MnPd2Sn (Fm-3m) by DFT (r2SCAN) -> net magnetic moment 1.10 μB/atom; vs measured: net moment 1.06 μB/atom
Fe2Pt (No. 164) by PBEsol+SOC -> net magnetic moment 2.00 μB/atom
Sr2FeCuO4 (No. 12), 1.5 GPa by r2SCAN+rVV10 -> net magnetic moment 0.00 μB/atom
MnCo3Pt2Ni2 (P-4m2), at 4 GPa by DFT (LDA) -> net magnetic moment 1.14 μB/atom
ordered Hf0.5Zr0.5Fe2 (No. 216), under uniaxial strain of -2% in the [001] direction by r2SCAN+rVV10 -> net magnetic moment 1.19 μB/atom
URh2Ge2 (No. 129) by PBEsol+SOC (remark: not the ground state; doubtful) -> net magnetic moment 0.23 μB/atom
FeRh4AuGa2 (No. 123) by DFT (r2SCAN) -> net magnetic moment 0.59 μB/atom
Mn3FePd2 (No. 123) by OFR2 -> net magnetic moment 1.92 μB/atom